{"compound": "K2VNbO6", "space_group": "Fm-3m", "system": "on the lattice of K2TaNbO6", "method": "DFT (PBE)", "mean nearest-neighbour distance [Å]": 2.151, "⟨d⟩ from the V site to its 6 NNs [Å]": 1.966}
{"compound": "ordered Hg₀.₅Cd₀.₅Se₀.₅Te₀.₅", "space_group": "No. 160", "method": "DFT (PBE)", "crystal density [g/cm^3]": 6.443, "mean nearest-neighbour distance [Å]": 2.739, "cell parameter a [Å]": 4.565, "c-axis length [Å]": 22.26, "⟨d⟩ from the Cd site to its 4 NNs [Å]": 2.793}
{"compound": "Mg4CdZnO6", "space_group": "P-3m1", "system": "+2% uniaxial strain along [11-20]", "method": "DFT (PBEsol)", "cell parameter a [Å]": 3.041, "c-axis length [Å]": 14.97, "crystal density [g/cm^3]": 5.075, "mean nearest-neighbour distance [Å]": 2.118, "shortest O–neighbor distance in the first coordination shell [Å]": 2.089, "largest O–ligand distance in the first coordination shell [Å]": 2.333}
{"compound": "Mg₆SeTe₅", "space_group": "No. 164", "method": "PET-MAD-S 1.6 (machine-learned potential)", "ΔE_f [eV/atom]": -1.06}
{"compound": "GdLa₃O₆", "space_group": "No. 156", "method": "SCAN", "net magnetic moment μ [Bohr magnetons per atom]": 0.70}
{"compound": "InGaSe2", "space_group": "R3m", "method": "r²SCAN+D3(BJ)", "ΔE_f [eV/atom]": -0.65}
{"compound": "CrO3", "space_group": "Ama2", "system": "-1.2% biaxial strain in the (001) plane", "method": "DFT (PBE)", "remark": "doubtful: the k-points may have missed a band edge, or a crossing of bands", "conduction-band effective mass [m_0]": 5.76}
{"compound": "B₆Y", "space_group": "No. 221", "method": "r²SCAN+rVV10", "near-Fermi-level density of states (DOS, window half-width ≈ 0.2 eV) [states/eV per atom]": 0.117, "shear modulus (VRH average) [GPa]": 86.97, "aggregate Young's modulus Y (VRH) [GPa]": 224.9, "elastic stiffness c11 [GPa]": 483.5, "elastic stiffness c12 [GPa]": 30.03, "elastic stiffness c44 [GPa]": 39.80, "observed": "Young's modulus = 383 GPa"}
{"compound": "BiBrO₂Sr", "space_group": "No. 63", "method": "PET-OMat-S+D3(BJ) (machine-learned potential)", "shear modulus (VRH average) [GPa]": 29.75, "aggregate Young's modulus Y (VRH) [GPa]": 73.01, "isotropic Poisson ratio (VRH)": 0.227, "polycrystalline longitudinal sound velocity [km/s]": 3.611, "isotropic aggregate V_S [km/s]": 2.146, "Debye characteristic temperature from elastic data [K]": 256.4}
{"compound": "HfZrO4", "space_group": "P-4m2", "system": "+1.6% biaxial strain in the (001) plane", "method": "HSE06@PBE", "theoretical min. direct gap [eV]": 6.076}
{"compound": "ordered Na₀.₅Li₀.₅NbO₃", "space_group": "No. 146", "system": "+0.8% biaxial strain in the (0001) plane", "method": "DFT (PBE)", "out-of-plane strain ε_⊥ for the (0001) orientation [%]": -0.384}
{"compound": "C₅HfTa₄", "space_group": "No. 166", "system": "-1% biaxial strain in the (0001) plane", "method": "DFT (PBEsol)", "theoretical bandgap energy [eV]": 0.00}
{"compound": "Ba₂HfO₄", "space_group": "No. 139", "method": "MACE-MPA-0 (machine-learned potential)", "ΔE_f [eV/atom]": -3.30}
{"compound": "CSiZr₂", "space_group": "No. 26", "system": "on the lattice of Ti2CSi", "method": "DFT (r2SCAN)", "near-Fermi-level density of states (DOS, window half-width ≈ 0.2 eV) [states/eV per atom]": 0.135}
{"compound": "O₆PbSrTi₂", "space_group": "No. 99", "method": "DFT (PBEsol)", "remark": "doubtful", "reciprocal of the direction-averaged inverse hole effective mass [m_0]": 1.458}
{"compound": "CoCuFe₃Pd", "space_group": "No. 38", "method": "PET-OMat-S (machine-learned potential)", "volume per atom [Å^3/atom]": 12.3}
{"compound": "Ge₇Sn₅", "space_group": "No. 5", "system": "+3% biaxial strain in the (010) plane", "method": "r²SCAN+rVV10", "remark": "doubtful: the gap is so narrow that the bands may be crossed or inverted", "theoretical bandgap energy [eV]": 0.03}
{"compound": "Ce2TiO6", "space_group": "P-3m1", "method": "DFT (PBEsol)", "ΔE_f [eV/atom]": -3.22}
{"compound": "BaOSZn", "space_group": "No. 63", "system": "+3.6% biaxial strain in the (100) plane", "method": "DFT (PBEsol)", "cell parameter a [Å]": 3.843, "lattice constant b [Å]": 13.24, "c-axis length [Å]": 6.281, "crystal density [g/cm^3]": 5.212, "mean nearest-neighbour distance [Å]": 2.299, "shortest S–neighbor distance in the first coordination shell [Å]": 2.306, "observed": "BaOSZn (Cmcm): a = 3.962, b = 12.854, c = 6.117 Å (240 K, diffraction, on the paper's own axes)"}
{"compound": "ordered Hf₀.₂₅Zr₀.₇₅O₂", "space_group": "No. 121", "system": "at 6 GPa", "method": "HSE06@PBE", "theoretical bandgap energy [eV]": 6.15}
{"compound": "ReS₃SeTi", "space_group": "No. 156", "method": "PBE+D3(BJ)", "crystal density [g/cm^3]": 6.272, "mean nearest-neighbour distance [Å]": 2.425, "cell parameter a [Å]": 3.281, "c-axis length [Å]": 11.62, "⟨d⟩ from the Re site to its 6 NNs [Å]": 2.457}
{"compound": "AlO₃Sc", "space_group": "No. 160", "method": "DFT (r2SCAN)", "theoretical min. direct gap [eV]": 3.579}
{"compound": "BrGdO", "space_group": "No. 129", "method": "PBE+D3(BJ)", "largest on-site spin moment [μ_B]": 6.770}
{"compound": "Ba₂LaO₈Ti₃", "space_group": "No. 123", "method": "rSCAN", "near-Fermi-level density of states (DOS, window half-width ≈ 0.4 eV) [states/eV per atom]": 0.331}